Computed values

In experiments on CaGaN (P4/nmm), the volume is 16.05 Å³/atom (diffraction).
Q: What does LDA give for CaGaN (space group P42/mmc, tetragonal)?
A: The volume is 15.8 Å³/atom.

Q: What does LDA give for ordered GeS0.5Se0.25Te0.25 (space group Cm, monoclinic) (at 0.5 GPa)?
A: The volume is 21.1 Å³/atom.

Measurements on NaGaH4 (Cmcm) find a volume of 13.32 Å³/atom (diffraction).
Task: estimate the r2SCAN+D4 result for NaGaH4 (space group F-43m, cubic).
Answer: volume 13.2 Å³/atom

Q: What does r2SCAN+D4 give for In3Al3P5As (space group Cm)?
A: The volume is 23.2 Å³/atom.

Task: estimate the r2SCAN result for SrCa2Si (space group P4/mmm).
Answer: volume 34.7 Å³/atom

Task: estimate the LDA result for NaBeN (space group P63/mmc, hexagonal).
Answer: volume 9.6 Å³/atom

Q: What does MS0 give for SrCaHf2O6 (space group Imm2)?
A: The volume is 13.2 Å³/atom.

Q: What does SevenNet-l3i5 (machine-learned potential) give for InO (space group I4/mmm, tetragonal)?
A: The volume is 19.2 Å³/atom.

Q: What does TPSSh give for BSi2As (space group I-42d, tetragonal)?
A: The volume is 16.2 Å³/atom.

Q: What does r2SCAN give for Zn8Se3Te5 (space group P3m1)?
A: The volume is 26.4 Å³/atom.

Task: estimate the r2SCAN+SOC result for BeZn4SSe4 (space group R3m, rhombohedral).
Answer: volume 21.0 Å³/atom

Q: What does PBEsol give for CaLaPd (space group Cmcm, orthorhombic)?
A: The volume is 30.2 Å³/atom.

Task: estimate the PBEsol result for K2La2SSe3 (space group P3m1).
Answer: volume 30.6 Å³/atom

Task: estimate the r2SCAN result for Mo2GeN (space group P63/mmc, hexagonal).
Answer: volume 12.7 Å³/atom

Q: What does MACE-MPA-0 (machine-learned potential) give for W2SO5 (space group P4mm, tetragonal) (+0.5% biaxial strain in the (110) plane) (remark: doubtful: it relaxed to a cell whose proportions differ from the given one's by over 8%)?
A: The volume is 22.9 Å³/atom.

Q: What does PBEsol give for Zn3Al (space group Pm-3m, cubic)?
A: The volume is 14.7 Å³/atom.

As measured, FeCo2Ga (Fm-3m) has a volume of 11.80 Å³/atom (diffraction).
Q: What does r2SCAN give for FeCo2Ga (space group Fm-3m, cubic)?
A: The volume is 11.4 Å³/atom.

Task: estimate the LDA result for In4NPAs2 (space group I-4).
Answer: volume 23.2 Å³/atom

Task: estimate the HSE06 result for Ta2MoN3 (space group R32) (-1% uniaxial strain along [0001]).
Answer: volume 10.4 Å³/atom

Q: What does HSEsol give for Si7C (space group Amm2, orthorhombic)?
A: The volume is 17.1 Å³/atom.

Task: estimate the SevenNet-0 (machine-learned potential) result for AuAlO2 (space group Pna21, orthorhombic).
Answer: volume 15.6 Å³/atom

Q: What does SCAN give for Si3C (space group P3m1, trigonal)?
A: The volume is 14.7 Å³/atom.

In experiments on HgTe (F-43m), the volume is 33.70 Å³/atom (diffraction).
Q: What does Stillinger-Weber (force field) give for wurtzite HgTe (space group P63mc, hexagonal)?
A: The volume is 33.7 Å³/atom.

As measured, unstrained BeO (P63mc) has a volume of 6.90 Å³/atom (diffraction).
Task: estimate the Tersoff (force field) result for zincblende BeO (+2% biaxial strain in the (110) plane).
Answer: volume 7.7 Å³/atom